DFT results

| Compound | Space group | System | Functional | Remark | Result | experiment |
|---|---|---|---|---|---|---|
| Be2Zn3S5 | R3m | at 2.5 GPa | PBEsol | - | hole effective mass m<sub>h</sub>* harmonically averaged over directions 0.488 mₑ | - |
| zinc-blende GaN | F-43m | +0.8% uniaxial strain along [110] | r2SCAN | - | hole effective mass m<sub>h</sub>* harmonically averaged over directions 0.374 mₑ; strain energy E<sub>s</sub> 0.636 meV atom⁻¹; uniaxial stress σ (positive in tension) 2.297 GPa | unstrained GaN (wurtzite, P63mc): hole mass 0.8 m_e |
| ordered In<sub>0.5</sub>Ga<sub>0.5</sub>S<sub>0.5</sub>Se<sub>0.5</sub> | - | freestanding sheet, -0.75% biaxial strain in its plane | GLLB-SC | - | hole effective mass m<sub>h</sub>* harmonically averaged over directions 0.752 mₑ | - |
| monoclinic HgCN<sub>2</sub> | P2<sub>1</sub>/c, No. 14 | - | r2SCAN+rVV10 | - | hole effective mass m<sub>h</sub>* harmonically averaged over directions 1.020 mₑ | - |
| Ge3Si3N8 | C2 | - | PBEsol | doubtful | hole effective mass m<sub>h</sub>* harmonically averaged over directions 1.399 mₑ | - |
| rhombohedral ordered Cd<sub>0.625</sub>Mg<sub>0.375</sub>Se<sub>0.75</sub>Te<sub>0.25</sub> | R3m, No. 160 | - | optPBE-vdW | doubtful: the gap is so narrow that the bands may be inverted | hole effective mass m<sub>h</sub>* harmonically averaged over directions 0.242 mₑ | - |
| triclinic ordered Rb<sub>0.5</sub>Li<sub>0.5</sub>HBrCl | P1, No. 1 | - | vdW-DF-C09 | - | hole effective mass m<sub>h</sub>* harmonically averaged over directions 1.610 mₑ | - |
| trigonal SrNb<sub>2</sub>O<sub>6</sub> | P-31m, No. 162 | at 7.5 GPa | PBEsol | doubtful | hole effective mass m<sub>h</sub>* harmonically averaged over directions 1.070 mₑ | - |
| trigonal ordered Ga<sub>0.75</sub>Al<sub>0.25</sub>N | P3m1, No. 156 | - | GLLB-SC | - | hole effective mass m<sub>h</sub>* harmonically averaged over directions 0.683 mₑ | - |
| tetragonal ordered Hf<sub>0.75</sub>Zr<sub>0.25</sub>O<sub>2</sub> | I-42m, No. 121 | - | vdW-DF-cx | doubtful | hole effective mass m<sub>h</sub>* harmonically averaged over directions 1.183 mₑ | - |
| cubic Cs<sub>2</sub>NaIrO<sub>6</sub> | Fm-3m, No. 225 | - | r2SCAN | doubtful | hole effective mass m<sub>h</sub>* harmonically averaged over directions 4.870 mₑ | - |
| 2H-WSe2 | P63/mmc | +3.38% shear strain between [1-100] and [11-20] | mTASK | - | hole effective mass m<sub>h</sub>* harmonically averaged over directions 0.801 mₑ; median of the optical transition energies 4.759 eV | WSe2 (monolayer, P63/mmc): hole mass 0.45 m_e (monolayer, temperature dependence of Shubnikov-de Haas oscillation amplitude) |
| trigonal InSbS<sub>3</sub> | P3m1, No. 156 | - | rVV10 | doubtful | hole effective mass m<sub>h</sub>* harmonically averaged over directions 0.716 mₑ | - |
| tetragonal Ca<sub>2</sub>SnO<sub>4</sub> | I4/mmm, No. 139 | - | MGGAC | - | hole effective mass m<sub>h</sub>* harmonically averaged over directions 1.323 mₑ | - |
| BaS | Pm-3m | - | r2SCAN | - | hole effective mass m<sub>h</sub>* harmonically averaged over directions 0.487 mₑ | - |
| triclinic C<sub>10</sub>H<sub>8</sub>Cl<sub>2</sub>CuI<sub>2</sub>N<sub>2</sub> | P-1, No. 2 | +1.5% uniaxial strain along [100] | r2SCAN | - | hole effective mass m<sub>h</sub>* harmonically averaged over directions 1.982 mₑ; maximum atom-resolved spin moment 0.595 μ_B | - |
| Al3GaSe6 | Cm | - | LDA | - | hole effective mass m<sub>h</sub>* harmonically averaged over directions 0.518 mₑ | - |
| orthorhombic MgZn<sub>5</sub>O<sub>6</sub> | C222, No. 21 | -1.6% biaxial strain in the (010) plane | r2SCAN | - | hole effective mass m<sub>h</sub>* harmonically averaged over directions 0.673 mₑ; strain energy E<sub>s</sub> 1.974 meV atom⁻¹; average in-plane normal stress (+ tensile, − compressive) -1.627 GPa | - |
| triclinic Cs<sub>2</sub>SnPbSe<sub>6</sub> | P1, No. 1 | +2% biaxial strain in the (001) plane, other dimensions held | r2SCAN | - | hole effective mass m<sub>h</sub>* harmonically averaged over directions 1.951 mₑ | - |
| monoclinic CuGaSTe | Cc, No. 9 | - | AM05 | - | hole effective mass m<sub>h</sub>* harmonically averaged over directions 0.227 mₑ | - |
| VPO5 | P42/mbc | +2% uniaxial strain along [001] | PBEsol+U | - | hole effective mass m<sub>h</sub>* harmonically averaged over directions 4.791 mₑ | - |
| trigonal Pb<sub>3</sub>Mg<sub>3</sub>S<sub>2</sub>Se<sub>4</sub> | P-3m1, No. 164 | - | HLE16 | - | hole effective mass m<sub>h</sub>* harmonically averaged over directions 0.326 mₑ | - |
| rhombohedral ordered In<sub>0.5</sub>Al<sub>0.5</sub>Sb | R3m, No. 160 | - | mBJ | - | hole effective mass m<sub>h</sub>* harmonically averaged over directions 0.153 mₑ | - |
| monoclinic CaSeO<sub>3</sub> | P2<sub>1</sub>/c, No. 14 | -0.75% biaxial strain in the (010) plane | PBEsol | - | hole effective mass m<sub>h</sub>* harmonically averaged over directions 3.441 mₑ; strain energy E<sub>s</sub> 0.814 meV atom⁻¹; average in-plane normal stress (+ tensile, − compressive) -0.939 GPa | - |